First-principles data

At the DFT-PBEsol level, Sb5Al3P4As4 (P1) shows a volume of 24.3 Å³ per atom. At the DFT (r2SCAN) level, indium nitride (InN) (P-6m2) shows a density of states within about 0.2 eV of the Fermi level of 0.079 states/eV per atom and an energy relative to the wurtzite structure of 577.0 meV/atom. At the r²SCAN+rVV10 level, scandium nitride (ScN) (P63/mmc) shows a bulk modulus of 202 GPa. Experiment gives ScN (Fm-3m) a bulk modulus of 221 GPa (powder, synchrotron XRD in a diamond anvil cell to 53.9 GPa). According to MACE-MPA-0+D3(BJ) (machine-learned potential), PtS2 (P-3m1) (+3% uniaxial strain along [1-100]) (remark: doubtful: it relaxed to a cell whose proportions differ from the given one's by over 8%) has a lowest optical phonon at the zone centre (negative if imaginary) of 269.2 cm⁻¹.